ordered Fe3Ge0.5Si0.5 (P4/mmm, No. 123), under biaxial strain of +1% in the (001) plane by PW91 → electronic density of states near the Fermi level (within about 0.2 eV) 0.740 states/eV per atom, spin polarization near the Fermi level -61.84 %, largest local spin magnetic moment μ_spin 2.247 μB
MnSnSe3 (R3, No. 146) by r²SCAN → electronic density of states near the Fermi level (within about 0.2 eV) 0.424 states/eV per atom, spin polarization near the Fermi level 38.67 %, largest local spin magnetic moment μ_spin 4.247 μB
In2GaAlSb4 (P3m1), -3.6% biaxial strain in the (11-20) plane by GGA-PBE → electronic density of states near the Fermi level (within about 0.2 eV) 0.033 states/eV per atom, average in-plane normal stress (+ tensile, − compressive) -3.028 GPa
fluorite-type LaH2 by DFT-LDA → electronic density of states near the Fermi level (within about 0.2 eV) 0.314 states/eV per atom, average band velocity magnitude at E_F 5.121 10⁵ m/s, G_VRH 32.17 GPa, Young's modulus E in the Hill approximation 83.67 GPa, elastic modulus C11 93.87 GPa, elastic modulus C12 57.93 GPa
Ti2PtCu (P4/mmm, No. 123) by GGA-PBE → electronic density of states near the Fermi level (within about 0.2 eV) 1.269 states/eV per atom
ordered BaPd2P0.5As1.5 (P4mm, No. 99) by SCAN (remark: doubtful) → electronic density of states near the Fermi level (within about 0.2 eV) 0.358 states/eV per atom
AgZr2 (I4/mmm, No. 139) by rev-vdW-DF2 → electronic density of states near the Fermi level (within about 0.2 eV) 0.640 states/eV per atom
TaTe2, sheet by GGA-PBE → electronic density of states near the Fermi level (within about 0.2 eV) 1.008 states/eV per atom
Pt3NiAl4 (R3, No. 146), [11-20] axis strained uniaxially by -1.5% by GGA-PBE (remark: doubtful) → electronic density of states near the Fermi level (within about 0.2 eV) 0.204 states/eV per atom
Ni4Hg3Sn3 (P2/m, No. 10) by DFT-LDA → electronic density of states near the Fermi level (within about 0.2 eV) 0.440 states/eV per atom
V2N (I41/amd) by PW91 → electronic density of states near the Fermi level (within about 0.2 eV) 0.881 states/eV per atom
Co2NBr (P3m1, No. 156) by AM05 → electronic density of states near the Fermi level (within about 0.2 eV) 1.069 states/eV per atom, average band velocity magnitude at E_F 1.656 10⁵ m/s, spin polarization near the Fermi level -19.20 %, largest local spin magnetic moment μ_spin 1.433 μB
AuBSi (P6_3/mmc, No. 194) by GGA-PBE → electronic density of states near the Fermi level (within about 0.2 eV) 0.152 states/eV per atom
LiGa (Fd-3m, No. 227) by GGA-PBEsol → electronic density of states near the Fermi level (within about 0.2 eV) 0.181 states/eV per atom, average band velocity magnitude at E_F 5.035 10⁵ m/s
infinite-layer CaCuO2 by GGA-PBEsol → electronic density of states near the Fermi level (within about 0.2 eV) 0.175 states/eV per atom, average band velocity magnitude at E_F 6.715 10⁵ m/s
CoNiTe2 (P-3m1, No. 164), [0001] axis strained uniaxially by +1% by GGA-PBEsol → electronic density of states near the Fermi level (within about 0.2 eV) 0.814 states/eV per atom, average band velocity magnitude at E_F 3.282 10⁵ m/s, strain energy E_s 0.884 meV atom⁻¹, uniaxial stress (tension positive) 1.375 GPa
YNbSe4 (P-6m2, No. 187) by PBE+D3(BJ) → electronic density of states near the Fermi level (within about 0.2 eV) 1.142 states/eV per atom, elastic modulus C11 55.47 GPa, elastic modulus C12 68.60 GPa, elastic modulus C13 22.36 GPa, elastic modulus C33 41.82 GPa, elastic modulus C44 1.96 GPa
L12 TaCo3, ε_biax = +1.5% in the (110) plane, all other strains zero by r²SCAN+rVV10 → electronic density of states near the Fermi level (within about 0.2 eV) 0.731 states/eV per atom, average band velocity magnitude at E_F 2.920 10⁵ m/s
AgInGa2C2 (P-3m1, No. 164), pressurized to 3 GPa by GGA-PBEsol → electronic density of states near the Fermi level (within about 0.2 eV) 0.264 states/eV per atom
Pd2B (I4/mcm, No. 140) by r²SCAN → electronic density of states near the Fermi level (within about 0.2 eV) 0.369 states/eV per atom
MnTaC2 (Amm2, No. 38), at the lattice parameters of MnVC2 by PW91 → electronic density of states near the Fermi level (within about 0.2 eV) 0.478 states/eV per atom, average band velocity magnitude at E_F 3.929 10⁵ m/s, spin polarization near the Fermi level -25.52 %, largest local spin magnetic moment μ_spin 0.529 μB
B2 RuAl by r²SCAN → electronic density of states near the Fermi level (within about 0.2 eV) 0.757 states/eV per atom, average band velocity magnitude at E_F 5.815 10⁵ m/s, temperature of fusion (T_fus) 2609 K [lab value: melting point 2333 K]
Pt3Cu (Pmmm, No. 47) by DFT-LDA → electronic density of states near the Fermi level (within about 0.2 eV) 1.319 states/eV per atom, average band velocity magnitude at E_F 2.766 10⁵ m/s
α-NiS by WC → electronic density of states near the Fermi level (within about 0.2 eV) 0.668 states/eV per atom, average band velocity magnitude at E_F 3.315 10⁵ m/s
Pt2CoVSi4 (Pm, No. 6) by GGA-PBE → electronic density of states near the Fermi level (within about 0.2 eV) 0.555 states/eV per atom, spin polarization near the Fermi level 34.20 %, largest local spin magnetic moment μ_spin 0.925 μB
MgTiCl3 (Cmcm, No. 63) by GGA-PBEsol (remark: doubtful) → electronic density of states near the Fermi level (within about 0.2 eV) 0.361 states/eV per atom, spin polarization near the Fermi level 88.72 %
ScNbGe2 (Pmn21), -0.75% biaxial strain in the (100) plane by GGA-PBE (remark: doubtful) → electronic density of states near the Fermi level (within about 0.2 eV) 0.263 states/eV per atom
AuC6 (P6/mmm, No. 191), pressurized to 12 GPa by optB88-vdW → electronic density of states near the Fermi level (within about 0.2 eV) 0.130 states/eV per atom
L10 FePd (P4/mmm), at 10 GPa by WC → electronic density of states near the Fermi level (within about 0.2 eV) 0.585 states/eV per atom, average band velocity magnitude at E_F 4.996 10⁵ m/s, spin polarization near the Fermi level -57.23 %, largest local spin magnetic moment μ_spin 2.905 μB [lab value: FePd (P4/mmm) at ambient pressure: ordered moment 3.01 μB (for Fe, extrapolated from room temperature to 0 K, by neutron diffraction)]
ordered Ti0.5Hf0.5Si0.5Ge0.5 (Pmmm, No. 47), at the lattice parameters of TiNbSiGe by GGA-PBEsol → electronic density of states near the Fermi level (within about 0.2 eV) 0.544 states/eV per atom
TiMoS4 (P-6m2) by DFT-LDA (remark: doubtful) → electronic density of states near the Fermi level (within about 0.2 eV) 0.219 states/eV per atom
ThSn (Pm-3m, No. 221) by r²SCAN → electronic density of states near the Fermi level (within about 0.2 eV) 1.621 states/eV per atom, average band velocity magnitude at E_F 3.643 10⁵ m/s